First-principles data

Compound	Space group	Functional	Remark	Volume per atom [Å³ per atom]	measured
β-chromium phosphate	Cmcm, #63	SevenNet-0 (machine-learned potential)	not the ground state	10.8	CrPO4 (Imma): volume 11.74 Å³/atom (diffraction)